Computed values

sX-LDA run on Rb4BeP2 (space group R-3m) finished: calculated smallest direct gap = 1.184 eV
r²SCAN+D3(BJ)-ATM run on ZrSe2 (space group R-3m) finished: calculated smallest direct gap = 1.392 eV; vs experimental value: ZrSe2 (P-3m1): smallest direct gap = 1.61 eV
N12-SX run on Pb4SnSSe4 (space group I4/m), (1 0 0) face, 9.5 Å thick film finished: calculated smallest direct gap = 1.511 eV
HISS run on Ag2PbBr4 (space group C2/m) finished: calculated smallest direct gap = 4.003 eV, hole mass (harmonic mean over directions) = 1.660 m_e
DFT (r2SCAN) run on ScInTe3 (space group Cmc2_1) finished: calculated smallest direct gap = 0.856 eV
hybrid DFT (HSE06) run on Ba2SiO2S2 (space group P21/m) finished: calculated smallest direct gap = 4.454 eV
hybrid DFT (HSE06) run on Ca2ZrO4 (space group Pbam), (0 1 0) face, 4.9 Å thick film finished: calculated smallest direct gap = 4.664 eV
hybrid DFT (HSE06) run on HfO2 (space group Pca21), (110) surface, 10.9 Å film finished: calculated smallest direct gap = 5.305 eV; vs experimental value: bulk HfO2 (phase not stated): smallest direct gap = 5.9 eV
hybrid DFT (HSE06) run on beta-sodium azide, (10-10) face, 5.3 Å thick film finished: calculated smallest direct gap = 2.932 eV
AM05 run on InAl4P5 (space group I-4), (100) surface, 13.1 Å film finished: calculated smallest direct gap = 0.779 eV
GW (G0W0 from r²SCAN) run on strontium nitride hydride (space group R-3m) finished: calculated smallest direct gap = 2.578 eV
hybrid DFT (HSE06) run on Sn5STe4 (space group R-3m), (11-20) face, 6.6 Å thick film finished: calculated smallest direct gap = 0.588 eV
HSE12 run on YInSe3 (space group P2_1/m), (1 0 0) face, 7.0 Å thick film finished: calculated smallest direct gap = 3.087 eV
vdW-DF-cx run on LaPtI (space group P-3m1), two-dimensional structure, layer number N = 1 finished: calculated smallest direct gap = 1.216 eV
PBEsol+D3(BJ) run on Na2TlPO4 (space group I-42m), (1 0 0) face, 5.6 Å thick film finished: calculated smallest direct gap = 3.113 eV
HISS run on Sr2ZnPAs (space group Cmc2_1) finished: calculated smallest direct gap = 1.540 eV
HSEsol run on Mg3Hf2TiN6 (space group C2/m) finished: calculated smallest direct gap = 1.966 eV, hole mass (harmonic mean over directions) = 0.435 m_e
SCAN run on zinc orthosilicate (space group I-42m), (1 0 0) face, 11.8 Å thick film finished: calculated smallest direct gap = 3.006 eV; vs experimental value: bulk Zn2SiO4 (willemite, R-3): band gap = 5.4 eV
DFT (r2SCAN) run on MgS2 (space group Pa-3) finished: calculated smallest direct gap = 2.963 eV
hybrid DFT (HSE06) run on Cd3ZnSe3Te (space group Cm), (0 1 0) face, 8.6 Å thick film finished: calculated smallest direct gap = 2.420 eV
hybrid DFT (HSE06) run on Pb3S2I2, film with its surfaces parallel to the (110) planes, slab thickness of about 12 Å, indexed in the ordered cell, Pb atoms nearest the surface replaced with Sr finished: calculated smallest direct gap = 2.443 eV
MGGAC run on NaClF2 (space group R-3m), (10-10) face, 8.6 Å thick film finished: calculated smallest direct gap = 2.735 eV
OFR2 run on HgSnS (space group P3m1) finished: calculated smallest direct gap = 0.984 eV
HSE12s run on Cd6S2Se3Te (space group P31m), (10-10) face, 6.4 Å thick film finished: calculated smallest direct gap = 2.690 eV
HSE06+D3 run on Ga6Te5Se (space group Cm) finished: calculated smallest direct gap = 1.582 eV
HISS run on Al3AsSb2 (space group I-4m2), (100) surface, 10.6 Å film finished: calculated smallest direct gap = 1.758 eV
hybrid DFT (HSE06) run on BeCN2 (space group I-42d), (1 1 0) face, 13.6 Å thick film finished: calculated smallest direct gap = 5.744 eV
hybrid DFT (HSE06) run on cadmium monoxide (space group I4/mcm), (1 0 1) face, 8.0 Å thick film finished: calculated smallest direct gap = 2.004 eV; vs experimental value: bulk CdO (Fm-3m): smallest direct gap = 2.3 eV (approximate)
sX-LDA run on yttrium orthotantalate (space group I4_1md), (1 1 0) face, 7.3 Å thick film finished: calculated smallest direct gap = 4.889 eV; vs experimental value: bulk YTaO4 (C2/c): band gap = 5.0 eV (transmittance)
DFT-PBEsol run on cadmium metastannate (space group R3c) finished: calculated smallest direct gap = 0.763 eV; vs experimental value: CdSnO3 (Pnma): band gap = 3.0 eV (powder)
HSE12+SOC run on Rb2MgClBr3 (space group Immm), (1 0 0) face, 5.0 Å thick film finished: calculated smallest direct gap = 5.430 eV
hybrid DFT (HSE06) run on NaAlI4 (space group I-4), (100) surface, 17.8 Å film finished: calculated smallest direct gap = 4.864 eV